With GLLB-SC, we obtain for Cu₂SrSiS₄ in P4̄2c (remark: doubtful) a m_h* (harmonic average over directions) of 1.956 m0.
Calculations on Ag₈NbMn₃ in P3m1 (at 10 GPa) with DFT (r2SCAN) yield a density of states N(E) averaged over approximately E_F ± 0.4 eV of 0.563 states/eV per atom, a spin polarization around the Fermi energy of -33.70 % and a maximum site-projected spin moment of 4.284 μB.
Calculations on ordered Si₀.₅Sn₀.₅ in P3̄m1 (+2% [112̄0] uniaxial strain) with DFT-PBEsol yield a strain energy of 3.177 meV per atom and a stress along the uniaxial loading direction (positive for tension) of 1.821 GPa.
Calculations on In₄BN₄As in R3m with rev-vdW-DF2 yield a density of states N(E) averaged over approximately E_F ± 0.2 eV of 0.191 states/eV per atom.
Calculations on Ga₄CoSc₅ in P4/mmm (biaxial ε_∥ = -3%, (001) plane) with vdW-DF2 yield a density of states N(E) averaged over approximately E_F ± 0.2 eV of 0.493 states/eV per atom, a spin polarization around the Fermi energy of -1.09 % and a maximum site-projected spin moment of 0.768 μB.
Calculations on CdLiRb₂F₆ in Fm3̄m with DFT-PBEsol yield an atomic volume of 14.8 Å³/atom.
With PET-OMat-S (machine-learned potential), we obtain for ordered Sc₁.₅In₀.₅N in P6₃/mmc an atomic volume of 15.4 Å³/atom.
With BEEF-vdW, we obtain for Li₆UO₆ (hexalithium uranate) in R3̄m a calculated lowest direct bandgap of 2.054 eV.
With SCAN, we obtain for TiTe (titanium(II) telluride) in P6̄m2 an atomic volume of 20.8 Å³/atom. In experiments on TiTe (P63/mmc), the volume is 20.34 Å³/atom (diffraction).
With HSEsol+SOC, we obtain for PbSnZnTe3 in I4mm a density of states N(E) averaged over approximately E_F ± 0.2 eV of 0.108 states/eV per atom.
With PET-OMAD-S (machine-learned potential), we obtain for Cd₆Se₅Te in P3̄m1 (remark: without LO-TO splitting) a highest optical phonon frequency at Γ of 157 cm⁻¹.
With r²SCAN+D3(BJ), we obtain for C₁₀H₆I₂N₂O₄ in P1̄ a m_h* (harmonic average over directions) of 3.738 m0.
Calculations on Ni₃Pd₃FeMn in C2/m with DFT (r2SCAN) yield a heat of formation of -0.17 eV/atom.
With MACE-MPA-0 (machine-learned potential), we obtain for LaAg2GeSb in P4/nmm a heat of formation of -0.48 eV/atom.
With vdW-DF-C09, we obtain for BiSb (bismuth antimonide) in R3m a VRH shear modulus G of 20.09 GPa, a modulus of elasticity (Hill average) of 51.53 GPa, a C11 of 91.68 GPa, a C12 of 25.18 GPa, a C13 of 25.14 GPa and a C33 of 43.59 GPa.
With DFT-PBEsol, we obtain for Au₈Mo in I4/mmm a C13 of 170.8 GPa, a C33 of 182.8 GPa, a C44 of 40.97 GPa, a maximum site-projected spin moment of 1.378 μB, a ν (Hill average) of 0.442 and a longitudinal wave velocity of the polycrystalline aggregate of 3.330 km s⁻¹.
Calculations on Cu₆Pd₂Pt in C2/m with EAM (force field) yield a lowest optical-branch frequency at the BZ center (negative for an imaginary mode) of 65.98 cm⁻¹.
With SevenNet-0 (machine-learned potential), we obtain for MoNbCo2Si4 in P-4m2 a heat of formation of -0.39 eV/atom.
Calculations on CdNi2 in Pnma with MACE-MPA-0 (machine-learned potential) yield a bulk modulus B of 120 GPa.
Calculations on Sc2GeSe in Pmmn with SevenNet-l3i5 (machine-learned potential) yield an atomic volume of 20.8 Å³/atom.
Calculations on NiMoW₂ in Fm3̄m with EAM (force field) yield an atomic volume of 15.0 Å³/atom.
With BLYP, we obtain for Ge₂Bi₂Se₅ in Cm (remark: doubtful: it includes the strain energy of another functional's geometry) a heat of formation of -0.21 eV/atom.
Calculations on InAg₂Sc₃ in P4/mmm with hybrid DFT (HSE06) yield a density of states N(E) averaged over approximately E_F ± 0.2 eV of 0.486 states/eV per atom.
With DFT (r2SCAN), we obtain for LaSbS in Pmmn (fixed LaAsS cell) a reflectivity at 589 nm of 35.10 %, a refractive index at 193 nm of 1.963 and an absorption index k at 193 nm of 2.174.
With PET-OMat-S (machine-learned potential), we obtain for HfSiSe (hafnium silicon selenide) in P4/nmm (biaxial ε_∥ = +1%, (100) plane) an atomic volume of 18.7 Å³/atom. Experimentally, unstrained HfSiSe (P4/nmm) has a volume of 18.27 Å³/atom (diffraction).
Calculations on C₆Cl₂P₂S₄ in P2₁/c with r²SCAN+D3(BJ) (remark: doubtful: the gap is so narrow that the bands may be inverted) yield a m_h* (harmonic average over directions) of 2.175 m0.
Calculations on C₆H₃Cl₃ in C2/c (biaxial ε_∥ = -2.4%, (001) plane) with r²SCAN+D3(BJ) yield a calculated band gap of 3.89 eV.
Calculations on CoMn₂Ge in F4̄3m (at 12 GPa) with DFT (r2SCAN) (remark: doubtful) yield an atomic volume of 11.3 Å³/atom.
With HISS, we obtain for In2PbC in P63/mmc a density of states N(E) averaged over approximately E_F ± 0.2 eV of 0.202 states/eV per atom, a VRH shear modulus G of 33.41 GPa, a modulus of elasticity (Hill average) of 86.63 GPa, a C11 of 149.1 GPa, a C12 of 70.30 GPa and a C13 of 28.61 GPa.
With SOGGA, we obtain for Tl2MnSnTe4 in I-42m a magnetic moment per atom of 0.00 μ_B/atom.
Calculations on Mg2GeO4 in I-42d (+3% biaxial strain in the (001) plane) with DFT-PBEsol yield a strain energy of 8.185 meV per atom and an average of the two in-plane principal stresses (tension taken as positive) of 3.716 GPa.
With hybrid DFT (HSE06), we obtain for In₂SbAsS₆Se₂ in P1 a heat of formation of -0.28 eV/atom.